Calculated properties

Nb3Ru4Zn in No. 166 was studied in r²SCAN+SOC, where its V/N equals 15 Å³ per atom. Within GGA-PBEsol, Ba2WAgO6 in No. 12 is found to have a V/N of 14 Å³ per atom. Rb2TeO2F4 in No. 87 (-2.25% [100] uniaxial strain) was studied in LDA, where its V/N equals 16 Å³ per atom. CaPd6Bi in Cmmm (P4/mmm order) was studied in SevenNet-l3i5 (machine-learned potential), where its V/N equals 18 Å³ per atom. TaNbO in No. 99 was studied in vdW-DF3-opt1, where its V/N equals 13 Å³ per atom. Within SevenNet-0 (machine-learned potential), VCu8 in No. 139 (+4.5% [001] uniaxial strain) (remark: not the ground state) is found to have a V/N of 12 Å³ per atom. Within GGA-PBEsol, In2Ga5N6Sb in R3m is found to have a V/N of 14 Å³ per atom. Within GGA-PBEsol, CoNi6Sb in No. 123 is found to have a V/N of 11 Å³ per atom. Within CHGNet 0.3.0 (machine-learned potential), trigonal barium disilicide is found to have a V/N of 26 Å³ per atom. In experiments on it, the volume is 25.20 Å³/atom (diffraction). Within rVV10, C12H12N2Te2 in No. 2 (at a pressure of 3 GPa) is found to have a V/N of 10 Å³ per atom. Within HSE, Ca2Mg2SiGe in No. 26 is found to have a V/N of 23 Å³ per atom. Within HSE, NbRh2Al5 in No. 8 is found to have a V/N of 15 Å³ per atom. Within GGA-PBEsol, Ni2CuSn in No. 59 is found to have a V/N of 13 Å³ per atom. In the lab, Ni2CuSn (Fm-3m) shows a volume of 13.05 Å³/atom (diffraction). Within rSCAN, Pd3In in Pm-3m is found to have a V/N of 16 Å³ per atom. BaAg2GeS3Se in P21 was studied in PET-OMat-S (machine-learned potential), where its V/N equals 26 Å³ per atom. corundum-type vanadium sesquioxide in No. 167 (biaxially strained by -1% in the (11-20) plane) was studied in MS-B86bl, where its V/N equals 10 Å³ per atom. Measurements on unstrained V2O3 (R-3c) find a volume of 9.91 Å³/atom (diffraction).